Simulation summary

Task: estimate the PBE+D3(BJ) result for ReSSe [R3m].
Answer: length of lattice vector a 3.133 Å, c 18.92 Å, density 9.204 g/cm3, mean nearest-neighbour (NN) spacing 2.437 Å and average spacing between adjacent layers 6.307 Å

Q: What does RPBE give for vacancy-ordered double perovskite Rb2PtCl6 [Fm-3m]?
A: The volume per atom is 31 Å³/atom.
Experiment gives it a volume of 26.82 Å³/atom (diffraction).